Computed values

GGA-PBE gives Ga_Si (site 2 of 2) in GeSi3O8 (space group Cmmm, No. 65) (site fraction 1/6) an a-axis lattice constant of 6.088 angstrom, a lattice constant b of 6.192 angstrom, a unit-cell edge length c of 5.549 angstrom, an average of the 6 shortest interatomic distances from the doping site of 1.940 angstrom and a ΔV_atom/V_atom of 3.868 %.
r2SCAN+D3(BJ) gives Br_Te (site 2 of 3) in Ga4Te3Se (space group P3m1, No. 156) (site fraction 1/12) an a-axis lattice constant of 3.998 angstrom, a unit-cell edge length c of 16.70 angstrom, an average of the 3 shortest interatomic distances from the doping site of 2.689 angstrom and a ΔV_atom/V_atom of -0.552 %.
GGA-PBEsol predicts that HfZrN2 (space group Pmma) has an a-axis lattice constant of 5.414 angstrom, a lattice constant b of 3.141 angstrom and a unit-cell edge length c of 5.442 angstrom.
r²SCAN gives As substituting for Ge in Si2CGe (space group P3m1) (1 in 9) an a-axis lattice constant of 3.460 angstrom, a unit-cell edge length c of 5.880 angstrom, an average of the 4 shortest interatomic distances from the doping site of 2.318 angstrom and a ΔV_atom/V_atom of 0.225 %.
GGA-PBE gives Cu2Sb (space group P4/nmm) an a-axis lattice constant of 4.034 angstrom and a unit-cell edge length c of 6.149 angstrom. As measured, it has a = 4, c = 6.1 Å (Cu2Sb type).
GGA-PBEsol predicts that Ga substituting for As in Na2MnCoAs2 (space group P-4m2) (1 in 8) (remark: doubtful) has an a-axis lattice constant of 3.897 angstrom, a unit-cell edge length c of 6.990 angstrom, an average of the 4 shortest interatomic distances from the doping site of 2.407 angstrom and a ΔV_atom/V_atom of 0.760 %.
GGA-PBEsol gives B_N (site 4 of 4) in WMo7N8 (space group P-6m2, No. 187) (12.5% B-doped) an a-axis lattice constant of 2.846 angstrom, a unit-cell edge length c of 22.79 angstrom, an average of the 6 shortest interatomic distances from the doping site of 2.213 angstrom and a ΔV_atom/V_atom of 1.536 %.
r²SCAN predicts that In_Hg in CdHgTe2 (space group R3m, No. 160) (site fraction 1/7) has an a-axis lattice constant of 4.668 angstrom, a unit-cell edge length c of 22.78 angstrom, an average of the 4 shortest interatomic distances from the doping site of 2.855 angstrom and a ΔV_atom/V_atom of 1.150 %.
GGA-PBE gives Si_Al in AlGaP2 (space group P-4m2, No. 115) (site fraction 1/8) an a-axis lattice constant of 3.870 angstrom, a unit-cell edge length c of 5.522 angstrom, an average of the 4 shortest interatomic distances from the doping site of 2.292 angstrom and a ΔV_atom/V_atom of -0.987 %.
r²SCAN predicts that Ga_Si in Ru4Ge3Si (space group R3, No. 146) (site fraction 1/4) has an a-axis lattice constant of 6.843 angstrom, a unit-cell edge length c of 8.325 angstrom, an average of the 4 shortest interatomic distances from the doping site of 2.516 angstrom and a ΔV_atom/V_atom of 0.402 %.
GGA-PBE predicts that Se substituting for S in AuCu3OS (space group R3m) (1 in 4) has an a-axis lattice constant of 6.620 angstrom, a unit-cell edge length c of 8.518 angstrom, an average of the 4 shortest interatomic distances from the doping site of 2.294 angstrom and a ΔV_atom/V_atom of 2.121 %.
GGA-PBE gives KNbO3 (space group Pm, No. 6) an a-axis lattice constant of 3.992 angstrom, a lattice constant b of 3.992 angstrom and a unit-cell edge length c of 4.224 angstrom. When KNbO3 (Pm) is measured, a = 4.05, b = 3.992, c = 4.021 Å (nanostructure, on the paper's own axes).